crystal	symmetry	functional	calculated band gap [eV]	observed
RbKTeO₃	P3̄	HSE06	4.75	-
tetragonal HgO	-	r2SCAN+rVV10	0.00	HgO (Pnma): band gap 2.21 eV (300 K)
YTeI	Pmmn	DD-r2SCANH with spin-orbit coupling	2.29	-
NaTi₂NbS₆	P3̄1m	r2SCAN+rVV10	0.00	-
LiScIn₂F₆	Fm3̄m	HSE06+D3	3.95	-
phenacite (Be₂SiO₄)	-	HSE06	7.89	band gap 8.5 eV (single crystal, 300 K, estimate from VUV reflection and luminescence excitation spectra)
Ba₂PbTiO₆	R3̄m	HSE06	2.43	-
MgIn2O4	Imma	HSE06	3.01	-
ZrI₂	Pmn2₁	HSE06	0.66	band gap 0.1 eV (β (WTe2 type), approximate, electrical)
Ag₂ZnTeI₂	Imm2	r2SCAN+rVV10	1.72	-
ZnSnN₂	Pmc2₁	r2SCAN+rVV10	0.46	-
CaHgOCl₂	C2/m	r2SCAN+rVV10	2.80	-